Computed values

r2SCAN gives Hf8Ti24CuC20S16 (space group R-3m) (no spin) a theoretical E$_{gap}$ of 0.0 eV.
HSE06 predicts that triclinic Li$_{25}$Zr$_{12}$CN$_{23}$ (space group P1) has a theoretical E$_{gap}$ of 2.5 eV.
r2SCAN predicts that SrZrVGeO (space group P4/nmm) has a shear modulus μ of 70 GPa and a tensile modulus of 174 GPa.
r2SCAN gives tetragonal dipotassium zinc diphosphate (K$_2$ZnP$_2$O$_7$) (space group P4$_2$/mnm) a ΔH$_f$ of -2.4 eV per atom.
r2SCAN+rVV10 gives rhombohedral NaPrTe$_2$ (space group R$\bar{3}$m) a mean atomic volume of 33 Å^3/atom. Experimentally, NaPrTe2 (Fd-3m) has a volume of 33.19 Å³/atom (diffraction).
r2SCAN predicts that cubic Ta$_3$WCo$_8$BeGa$_3$ (space group Pm$\bar{3}$m) has a net magnetization of 0.5 μB/atom.
HSE06 predicts that RbSi2O3(AsO4) (space group P42/m) has a theoretical E$_g$^dir of 5.74 eV.
HSE06 gives cubic AcAs (space group Fm$\bar{3}$m) a theoretical E$_{gap}$ of 0.4 eV.
r2SCAN gives orthorhombic Pd$_3$Tl (space group Pmm2) a ΔH$_f$ of -0.2 eV per atom.
r2SCAN gives the (131) surface of Ta5NbC6 (space group C2/m) a surface formation energy of 1.7 J/m2.
r2SCAN predicts that hexagonal NaTa$_2$N$_3$ (space group P6$_3$/mmc) has a volumetric mass density of 10.38 g/cm3, an energy relative to competing phases of 166 meV/atom, a cohesive energy per atom of 6.26 eV per atom and a DOS at the Fermi level of 0.41 per eV per atom.
r2SCAN+rVV10 gives hexagonal Pb$_2$Sc$_7$N$_6$ (space group P6$_3$/mmc) (NM calculation) a volumetric mass density of 6.37 g/cm3, a cohesive energy per atom of 6.13 eV per atom and a DOS at the Fermi level of 0.331 per eV per atom.
r2SCAN predicts that the orthorhombic SrAl$_2$ThO$_6$(101) surface (space group Cmcm) has an ionisation energy of 6.4 eV.
HSE06 predicts that orthorhombic Cr$_2$HfO$_8$ (space group Cmcm) has a theoretical E$_{gap}$ of 2.1 eV.
r2SCAN predicts that wittichenite BiCu$_3$S$_3$ has a shear modulus μ of 15 GPa and a tensile modulus of 41 GPa.
r2SCAN+rVV10 predicts that half-Heusler TiNiGe (space group F-43m) has a ΔH$_f$ of -0.8 eV per atom.
r2SCAN gives tetragonal Pd$_2$AuPb (space group P4/mmm) a B$_0$ of 127 GPa.
r2SCAN gives BaLaAlO4 (space group P212121) a net magnetization of 0.0 μB/atom.
r2SCAN gives Ag7Ga6Te13 (space group C2) a DOS at the Fermi level of 0.24 per eV per atom.
HSE06 predicts that Cs3K3Ba4Ta2O12 (space group C2/m) has a theoretical E$_g$^dir of 4.14 eV.
r2SCAN gives the tetragonal Fe$_3$CoAl$_4$(113) surface (space group P4/mmm) a surface formation energy of 2.3 J/m2.
r2SCAN predicts that monoclinic Ba$_{35}$GdSnGe$_{15}$O$_4$ (space group Pm) has a mean atomic volume of 36 Å^3/atom.
r2SCAN gives orthorhombic Ti$_2$AlSi$_3$ (space group Amm2) a volumetric mass density of 3.94 g/cm3, an energy relative to competing phases of 7 meV/atom, a cohesive energy per atom of 5.04 eV per atom and a DOS at the Fermi level of 0.33 per eV per atom.
r2SCAN+rVV10 predicts that orthorhombic BiNb$_2$S$_4$ (space group Imm2) has a volumetric mass density of 5.88 g/cm3, an energy relative to competing phases of 52 meV/atom, a cohesive energy per atom of 5.11 eV per atom and a DOS at the Fermi level of 0.26 per eV per atom.
r2SCAN+rVV10 gives orthorhombic silicon(IV) oxide (SiO$_2$) (space group Cmc2$_1$) a net magnetization of 0.0 μB/atom.
PBEsol predicts that the hexagonal SrPtSn(20$\bar{2}$1) surface (space group P$\bar{6}$2m) has a surface formation energy of 0.9 J/m2.
HSE06 predicts that rhombohedral Pb$_{16}$HgZr$_{15}$O$_{48}$ (space group R3) has a net magnetization of 0.0 μB/atom.
PBEsol ΔSCF, scaled to measurement gives tetragonal Ca$_2$Lu$_3$GaSi$_2$O$_{12}$ (space group I4$_1$/acd) an estimated lowest 4f→5d absorption energy of Ce³⁺ of 2.85 eV.
band alignment (HSE06, as a correction to r2SCAN+U) predicts that the (010) facet of monoclinic nickel tungsten oxide (NiWO$_4$) (space group P2/c) has an E$_{CBM}$ − E$_{CBM}$(GaAs) at the HSE06 level of 0.33 eV, a HSE06 hole injection barrier from GaAs of 2.30 eV and a HSE06 limiting barrier height from GaAs at the most stable surface of 0.33 eV.
HSE06 predicts that tetragonal Cs$_2$Ba$_3$Mo$_3$Re$_2$O$_{20}$ (space group I4$_1$/a) has a theoretical E$_g$^dir of 4.73 eV.
r2SCAN gives the tetragonal Ti$_2$TcBe(110) surface (space group P4/mmm) a surface formation energy of 2.5 J/m2.
r2SCAN gives the orthorhombic MgSc$_2$NbN$_4$(201) surface (space group Cmmm) a surface formation energy of 1.2 J/m2.